compound & symmetry & case & experiment & theory & remark & result \\
\hline
AlBN2 & Cm & - & - & HSE06@PBE & - & calculated smallest direct gap 4.846 eV \\
ZrPtS₂Se₂ & - & freestanding sheet, uniaxial Δa/a0 = +1.5%, with a the shortest lattice vector & - & HSE06@PBE & - & calculated smallest direct gap 1.774 eV \\
Ta₅Ge₃ & I4/mcm & +1.5% (001) biaxial strain & - & AM05 & - & density of states within about 0.4 eV of the Fermi level 0.401 states/eV per atom \\
ReO3-type tungsten trioxide & - & +1.5% (110) biaxial strain & - & r2SCAN & - & lowest optical phonon at the zone centre (negative if imaginary) -346.5 cm⁻¹ \\
ordered Cu₃P₁.₅As₀.₅ & R-3m & - & - & PET-OMat-S (machine-learned potential) & - & volume 16.0 Å³/atom \\
wurtzite copper(I) chloride & P6₃mc & - & CuCl (zincblende, F-43m): band gap 3.43 eV (4.2 K, direct) & PBE+D3(BJ)+U & - & calculated smallest direct gap 2.167 eV \\
Zn2GaAl3O8 & Cm & -3% uniaxial strain along [001] & - & PBE & - & volume 10.3 Å³/atom \\
K₃TaO₈ & I-42m & -0.75% (001) biaxial strain & - & r2SCAN & - & volume 14.8 Å³/atom \\
ordered Hf₀.₇₅Zr₀.₂₅O₂ & P1 & +1.5% (001) biaxial strain & - & MACE-MPA-0 (machine-learned potential) & - & energy relative to the unstrained cell 7.112 meV/atom; mean in-plane stress, positive in tension 6.617 GPa \\
NaInF₄ & R-3m & - & - & PBEsol+D3(BJ) & - & formation energy -2.62 eV/atom \\
ordered Mg₀.₅Zn₀.₅O & P-4m2 & -1.2% (100) biaxial strain & - & LDA & doubtful; without LO-TO splitting & highest zone-center phonon frequency 571 cm-1 \\
GeBi₄Te₇ & P-3m1 & [1-100]–[0001] shear strain: +6.75% & unstrained GeBi4Te7 (P-3m1): band gap 0.21 eV (electrical resistivity) & rev-vdW-DF2 & - & calculated smallest direct gap 0.293 eV \\
rocksalt mercury telluride & - & - & HgTe (F-43m): volume 33.70 Å³/atom (diffraction) & optB88-vdW & - & volume 29.0 Å³/atom \\
ScGe₂NbO₈ & I-4 & - & - & PBEsol & - & formation energy -2.45 eV/atom \\
ordered Na₃OBr₀.₅I₀.₅ & P4/mmm & +1% (100) biaxial strain & - & GW (G₀W₀@PBE) & - & calculated smallest direct gap 3.166 eV \\
TaMoO₄ & - & freestanding sheet, in-plane strain: -0.75%, biaxial & - & PBEsol & - & work function 7.34 eV \\
LiLaPbP₂ & Pmmm & - & - & PET-OMat-S (machine-learned potential) & without LO-TO splitting & highest zone-center phonon frequency 342 cm-1 \\
Hf2Zr2C3N & R3m & - & - & LDA & - & formation energy -1.32 eV/atom \\
Cs₂NaCoF₆ & R-3m & -0.5% (0001) biaxial strain & unstrained Cs2NaCoF6 (12L elpasolite, Cs2NaCrF6 type, R-3m): a = 6.24, c = 30.3 Å & PBEsol & - & lattice constant a 6.184 Å; lattice constant c 30.25 Å; density 4.591 g/cm³; mean distance to the nearest neighbour 2.197 Å; shortest distance from F to its first shell of neighbours 1.928 Å; longest distance from F to its first shell of neighbours 1.934 Å \\
titanium ditelluride (TiTe₂) & Fd-3m & - & TiTe2 (P-3m1): density 6.24 g/cm³ & PBEsol & - & density 6.399 g/cm³; mean distance to the nearest neighbour 2.749 Å; lattice constant a 10.80 Å; mean distance from the Ti site to its 6 nearest neighbours 2.749 Å \\
normal spinel magnesium aluminate & - & external pressure of 1.5 GPa & MgAl2O4 (Fd-3m) at ambient pressure: volume 9.45 Å³/atom (diffraction) & PET-MAD-S 1.6 (machine-learned potential) & - & volume 9.3 Å³/atom \\
hafnium tetrachloride (HfCl₄) & P2/c & [100] axis strained by +2%, remaining dimensions unchanged & - & LDA & - & energy relative to the unstrained cell 1.120 meV/atom; uniaxial stress, positive in tension 0.717 GPa \\
HfZrO4 & I41/a & - & - & PET-OMAD-S (machine-learned potential) & - & volume 11.0 Å³/atom \\
K₂AuAs & Cmcm & -2% (001) biaxial strain & - & PBEsol & - & lattice constant a 9.716 Å; lattice constant b 7.395 Å; lattice constant c 6.279 Å; density 5.154 g/cm³; mean distance to the nearest neighbour 2.881 Å; shortest distance from Au to its first shell of neighbours 2.487 Å \\